DFT results

Q: What does HSE06 give for Ba3Y4O9 [R3, no. 146]?
A: The calculated band gap is 5.18 eV.
Measurements on it find a band gap of 5.59 eV (powder, diffuse reflectance).

Task: estimate the r2SCAN result for ZnIn2SnO6 [Ibca, no. 73].
Answer: calculated band gap 1.51 eV

Task: estimate the r2SCAN+rVV10 result for NbS3-HP.
Answer: calculated band gap 0.00 eV
In the lab, it shows a band gap of 0.38 eV (type II, Peierls gap 2Δ of the charge-density-wave state).

Q: What does an optimally tuned hybrid with spin-orbit coupling give for BaTi4O9 [Pmmn, no. 59]?
A: The calculated band gap is 4.80 eV.
Experimentally, it has a band gap of 3.7 eV.

Task: estimate the DD-r2SCANH with spin-orbit coupling result for Ca2Ta2O7 [C2/m].
Answer: calculated band gap 7.92 eV

Task: estimate the HSE06+D3 result for monoclinic LaVO4.
Answer: calculated band gap 5.30 eV
In experiments on it, the optical gap is 3.4 eV (roughly, from a Tauc plot that assumes an indirect gap, at room temperature, by diffuse reflectance, on a polycrystal).

Task: estimate the r2SCAN result for Y7Rh3 [P63mc, no. 186].
Answer: calculated band gap 0.00 eV
When Y7Rh3 (P63mc) is measured, the band gap is 0 eV (hP20 (Fe3Th7 type), a metal, no gap).

Task: estimate the r2SCANh result for CaIn2O4 [Pnma].
Answer: calculated band gap 3.50 eV
In experiments on it, the band gap is 3.88 eV (orthorhombic, powder, diffuse reflectance).

Task: estimate the r2SCANh result for CaCdO2 [P4/mmm, no. 123].
Answer: calculated band gap 1.76 eV
In experiments on Cd0.5Ca0.5O (alloy, Fm-3m), the optical gap is 2.83 eV.

Q: What does HSE06 give for CuAu-ordered CuGaTe2?
A: The calculated band gap is 0.70 eV.
As measured, CuGaTe2 (phase not stated) has a band gap of 1.23 eV (298 K, direct).

Task: estimate the HSE06 result for Mg3N2 [Ia-3].
Answer: calculated band gap 2.75 eV
In experiments on it, the band gap is 2.8 eV (anti-bixbyite).

Task: estimate the r2SCAN result for LaScPt2Ge2 [P-3m1, no. 164].
Answer: calculated band gap 0.00 eV